As measured, SrF2 (Fm-3m) has a volume of 16.26 Å³/atom (diffraction). With DFT (PBEsol), we obtain for cubic SrF2 (Fm-3m) a volume of 16 Å^3/atom.

When unstrained MgMoN2 (P63/mmc) is measured, the volume is 9.68 Å³/atom (298 K, diffraction). Calculations on MgMoN2 (P63/mmc) (+1% biaxial strain in the (0001) plane) with SevenNet-0+D3(BJ) (machine-learned potential) yield a volume of 10 Å^3/atom.